Compound; Space group; Functional; Remark; Top optical phonon [cm-1]; measured
AgAlTe2 (silver aluminium telluride); No. 122; B3LYP; without LO-TO splitting; 302; -
rhombohedral perovskite lanthanum aluminum oxide; -; r²SCANh; without LO-TO splitting; 778; -
SbB3O6; C2; r2SCAN meta-GGA; without LO-TO splitting; 1480; -
MgZn4S5; P3m1; HSE06 hybrid DFT; without LO-TO splitting; 417; -
Na2Nb4O11; R3c; r²SCANh; without LO-TO splitting; 900; -
V2Si2O7; No. 2; r²SCAN+U; without LO-TO splitting; 1223; -
SmK3Sb2O6; No. 164; r²SCANh; without LO-TO splitting; 809; -
Cd4TeSe3; No. 25; B3LYP; without LO-TO splitting; 174; -
IrMg3O6; No. 148; r2SCAN meta-GGA; without LO-TO splitting; 781; -
Sr3Ge2O7; No. 139; r²SCANh; without LO-TO splitting; 694; -
M-dysprosium niobate; -; r²SCAN0; without LO-TO splitting; 846; -
Cu3TaTe4; P-43m; r²SCAN+rVV10; without LO-TO splitting; 226; -
CuGeAsS; No. 29; r²SCAN+rVV10; without LO-TO splitting; 387; -
AlAsO3 (aluminum arsenite); No. 62; PBE0; without LO-TO splitting; 721; -
rock-salt BaO; Fm-3m; r2SCAN meta-GGA; without LO-TO splitting; 103; highest zone-centre phonon = 146 cm⁻¹ (infrared TO mode)
Rb2W(O2)4; R-3c; r²SCANh; without LO-TO splitting; 957; -
BeZn3S4; No. 160; r²SCANh; without LO-TO splitting; 601; -
BaLi2GeS4; No. 121; HSE06 hybrid DFT; without LO-TO splitting; 396; -
LuTaO4 (lutetium tantalate); No. 13; HSE06 hybrid DFT; without LO-TO splitting; 832; -
SrIn2O4; P63; r²SCANh; without LO-TO splitting; 770; -
Tl2SeBr4; I4/mmm; HSEsol; without LO-TO splitting; 169; -
Lu4Ba3O9; No. 146; r²SCAN0; without LO-TO splitting; 702; -
Ca2PdH4; I4/mmm; HSEsol; without LO-TO splitting; 1833; -
TiZr3O8; No. 1; r²SCANh; without LO-TO splitting; 783; -